Calculated properties

When magnesium cadmium selenide (MgCd4Se5) [I-4, no. 82] is calculated with DD-r2SCANH, the theoretical Eg is 2.36 eV.
When CuBS2 [I-42d] (+0.75% biaxial strain in the (100) plane) is calculated with HSE06, the theoretical Eg is 2.84 eV. In experiments on CuBS2 (I-42d), the optical gap is 3.61 eV (at an unstated temperature, by diffuse reflectance, on a powder).
When indium aluminum antimonide (InAlSb2) [R3m, no. 160] ((0001) biaxial strain, ε = +0.75%) is calculated with HSE06, the theoretical Eg is 1.02 eV.
We ran HSE06 on Y3As2Bi [P-3m1, no. 164] ((0001)-plane biaxial strain: +1.6%, cell clamped out of plane) and found that its theoretical Eg is 0.00 eV.